[r2SCAN] TaPd₉Sn₂ in P4/mmm: energy of formation = -0.50 eV per atom
[HSE06] Cu₂HgGeTe₂Se₂ in C2: energy of formation = -0.29 eV per atom
[r2SCAN] ThOS in P4/nmm: energy of formation = -3.36 eV per atom
[r2SCAN+U] perovskite SmVO₃: energy of formation = -3.26 eV per atom
[r2SCAN] Dy₂BC in C2/m: energy of formation = -0.55 eV per atom
[r2SCAN] HfZnGa in P-6m2: energy of formation = -0.44 eV per atom
[r2SCAN] Ba₂NbS₄ in I4/mmm: energy of formation = -1.93 eV per atom
[r2SCAN] K₂Zn₃Se₄ in Ibam: energy of formation = -1.07 eV per atom
[r2SCAN+rVV10] RbNaO in P4/nmm: energy of formation = -1.27 eV per atom
[r2SCAN] La₂Pd₂O₅ in P4₂/m: energy of formation = -2.40 eV per atom
[r2SCAN+rVV10] chalcopyrite BeSnAs2 in I-42d: energy of formation = -0.26 eV per atom
[r2SCAN] ZnTe: energy of formation = -0.57 eV per atom [observed: formation enthalpy -120 kJ/mol (cubic)]
[r2SCAN] ScZrAs₂ in R3̄m: energy of formation = -1.45 eV per atom
[r2SCAN] wurtzite BP: energy of formation = -0.47 eV per atom [observed: BP (F-43m): formation enthalpy -115.5 kJ/mol (298 K, fluorine combustion calorimetry)]
[r2SCAN] AlTa₄Te₈ in F4̄3m: energy of formation = -0.43 eV per atom
[r2SCAN] FeB in I41/amd: energy of formation = -0.26 eV per atom [observed: FeB (orthorhombic, Pnma): formation enthalpy -71.2 kJ/mol]
[r2SCAN] tetragonal PdO: energy of formation = -0.59 eV per atom [observed: formation enthalpy -112.6 kJ/mol (298 K)]
[r2SCAN] inverse trirutile Mn₂TeO₆ in P2₁/c: energy of formation = -1.65 eV per atom
[r2SCAN] BaZnSi in P6₃/mmc: energy of formation = -0.47 eV per atom
[r2SCAN] Ca₃Al₄Si₆ in P3̄m1: energy of formation = -0.36 eV per atom
[r2SCAN] LiBr·H2O in Cmcm: energy of formation = -1.36 eV per atom [observed: formation enthalpy -662.4 kJ/mol for LiH2BrO (powder, 298.15 K, National Bureau of Standards evaluation of thermochemical measurements)]
[r2SCAN+rVV10] K₂ZrTe₃ in P2₁/c: energy of formation = -1.21 eV per atom
[r2SCAN] BeGa2O4 in P21/m: energy of formation = -2.29 eV per atom
[r2SCAN+U] Li₂Ni₃F₈ in C2/m: energy of formation = -2.54 eV per atom